Simulation summary

formula	symmetry	system	method	remark	result	observed
gallium monophosphide (GaP)	-	-	PBEsol+D3(BJ)	-	effective mass of electrons 0.31 m_e	electron mass 0.35 m_e (zincblende)
TaRu3	Pm-3m	-	vdW-DF2	-	density of electronic states g(E) within roughly 0.2 eV on either side of the Fermi level 1.278 states/eV per atom; mean Fermi speed 4.381 10⁵ m/s	-
zirconium triselenide (ZrSe3)	-	2D form, under an in-plane biaxial strain of -0.8%	r²SCAN	-	conduction band minimum below the vacuum level 5.1 eV	-
Zr2PbBaO6	Fm-3m	-	r²SCAN	doubtful	hole effective mass (harmonic mean over directions) 1.530 m_e	-
HgPd5	P3m1	under biaxial strain of -1% in the (11-20) plane	optB88-vdW	doubtful	density of electronic states g(E) within roughly 0.4 eV on either side of the Fermi level 1.186 states/eV per atom	-
Sn2Ag3Pd3	Pmm2	shear strain of +4.5% between the [010] and [100] directions	PET-OMat-S (machine-learned potential)	-	strain energy per atom 2.738 meV per atom; shearing stress 1.079 GPa	-
metallic silver (Ag)	-	6 GPa	TPSS	-	density of electronic states g(E) within roughly 0.2 eV on either side of the Fermi level 0.257 states/eV per atom; mean Fermi speed 14.41 10⁵ m/s	-
strontium copper tellurate (Sr2CuTeO6)	I4/m	-	SevenNet-0 (machine-learned potential)	-	cell volume per atom 13 Å³/atom	volume 12.49 Å³/atom (diffraction)